Simulation summary

KTaO3 [Pm-3m] | r2SCAN (remark: without LO-TO splitting) | ω<sub>max</sub>(Γ): 536 cm^-1; vs experimental value: highest zone-centre phonon = 546 cm⁻¹ (single crystal, 300 K, hyper-Raman scattering)
Cs2YbCl4 [I4/mmm], at 3 GPa | SevenNet-0 (machine-learned potential) (remark: without LO-TO splitting) | ω<sub>max</sub>(Γ): 271 cm^-1
Rb<sub>2</sub>ZnF<sub>6</sub> [No. 225] | r2SCAN (remark: without LO-TO splitting) | ω<sub>max</sub>(Γ): 498 cm^-1
HfAuCu<sub>4</sub> [No. 216], +1% biaxial strain in the (001) plane | r2SCAN (remark: without LO-TO splitting) | ω<sub>max</sub>(Γ): 332 cm^-1
V<sub>8</sub>Pd [No. 139], at 4.5 GPa | r2SCAN (remark: without LO-TO splitting) | ω<sub>max</sub>(Γ): 342 cm^-1
Hf2PbN [P6_3/mmc] | PBEsol (remark: without LO-TO splitting) | ω<sub>max</sub>(Γ): 529 cm^-1
PtNiGeSi [No. 26] | SevenNet-0 (machine-learned potential) (remark: without LO-TO splitting) | ω<sub>max</sub>(Γ): 344 cm^-1
2H-WS2 [P63/mmc], +6.75% shear strain between [0001] and [1-100] | GFN1-xTB (tight binding) (remark: doubtful: it relaxed to a cell whose proportions differ from the given one's by over 8%; without LO-TO splitting) | ω<sub>max</sub>(Γ): 450 cm^-1; vs experimental value: unstrained WS2 (P63/mmc): highest zone-centre phonon = 438.3 cm⁻¹ (powder, 300 K, infrared reflectance)
L12 ZrRh<sub>3</sub>, +3.6% biaxial strain in the (111) plane | r2SCAN (remark: without LO-TO splitting) | ω<sub>max</sub>(Γ): 204 cm^-1
Cs<sub>4</sub>TlCl<sub>5</sub> [No. 79], +2.4% uniaxial strain along [100], other dimensions held | r2SCAN (remark: without LO-TO splitting) | ω<sub>max</sub>(Γ): 122 cm^-1
Cu<sub>2</sub>CdSnSe<sub>2</sub>Te<sub>2</sub> [No. 42] | PBEsol (remark: without LO-TO splitting) | ω<sub>max</sub>(Γ): 204 cm^-1
YAlO2S [P4mm] | PBEsol (remark: without LO-TO splitting) | ω<sub>max</sub>(Γ): 628 cm^-1
In4AlGaN6 [Pm], +1% uniaxial strain along [100] | r2SCAN (remark: without LO-TO splitting) | ω<sub>max</sub>(Γ): 681 cm^-1
K<sub>3</sub>InBr<sub>4</sub> [No. 139] | r2SCAN (remark: without LO-TO splitting) | ω<sub>max</sub>(Γ): 123 cm^-1
ZrNbGa<sub>2</sub>Sb<sub>2</sub> [No. 99] | PET-OMat-S (machine-learned potential) (remark: without LO-TO splitting) | ω<sub>max</sub>(Γ): 207 cm^-1
Hg<sub>2</sub>GeSiSb<sub>4</sub> [No. 82] | PBEsol (remark: without LO-TO splitting) | ω<sub>max</sub>(Γ): 313 cm^-1
Ca4Mg2Sb3As [Cm] | PET-MAD-S 1.6 (machine-learned potential) (remark: without LO-TO splitting) | ω<sub>max</sub>(Γ): 280 cm^-1
SrGeCl<sub>6</sub> [No. 225] | PBEsol (remark: without LO-TO splitting) | ω<sub>max</sub>(Γ): 335 cm^-1
Sr2CaSnTe2Se2 [P2/m] | r2SCAN (remark: without LO-TO splitting) | ω<sub>max</sub>(Γ): 210 cm^-1
InGa<sub>4</sub>As<sub>5</sub> [No. 44] | PET-OMat-S (machine-learned potential) (remark: without LO-TO splitting) | ω<sub>max</sub>(Γ): 249 cm^-1
InAl<sub>4</sub>As<sub>2</sub>Sb<sub>3</sub> [No. 8], -1% uniaxial strain along [010] | PBEsol (remark: without LO-TO splitting) | ω<sub>max</sub>(Γ): 342 cm^-1
CaRhO6I [P312] | r2SCAN (remark: without LO-TO splitting) | ω<sub>max</sub>(Γ): 673 cm^-1
alpha-germanium(II) sulfide, +1.5% shear strain between [010] and [100] | BEEF-vdW (remark: without LO-TO splitting) | ω<sub>max</sub>(Γ): 326 cm^-1
NaBeAs [No. 187] | PET-OMAD-S (machine-learned potential) (remark: without LO-TO splitting) | ω<sub>max</sub>(Γ): 575 cm^-1
V<sub>5</sub>Al [No. 65], at 20 GPa | r2SCAN (remark: without LO-TO splitting) | ω<sub>max</sub>(Γ): 450 cm^-1
SbGa<sub>3</sub>P<sub>2</sub>As<sub>2</sub> [No. 156], at 4 GPa | GFN1-xTB (tight binding) (remark: without LO-TO splitting) | ω<sub>max</sub>(Γ): 361 cm^-1
barium aluminum tantalate [No. 225], at 2 GPa | r2SCAN (remark: without LO-TO splitting) | ω<sub>max</sub>(Γ): 794 cm^-1
Sc<sub>2</sub>Br<sub>4</sub>ICl [No. 8] | rVV10 (remark: without LO-TO splitting) | ω<sub>max</sub>(Γ): 295 cm^-1
Y2ZrO5 [Cmcm] | PBEsol (remark: without LO-TO splitting) | ω<sub>max</sub>(Γ): 687 cm^-1
CaSbN [No. 11] | PET-OMAD-S (machine-learned potential) (remark: without LO-TO splitting) | ω<sub>max</sub>(Γ): 634 cm^-1
rhombohedral barium metatitanate, +2% biaxial strain in the (10-10) plane | PBEsol (remark: without LO-TO splitting) | ω<sub>max</sub>(Γ): 541 cm^-1; vs experimental value: unstrained BaTiO3 (R3m): highest zone-centre phonon = 522 cm⁻¹ (single crystal, Raman scattering)
Au<sub>3</sub>VTe<sub>4</sub> [No. 215] | PET-OMAD-S (machine-learned potential) (remark: without LO-TO splitting) | ω<sub>max</sub>(Γ): 244 cm^-1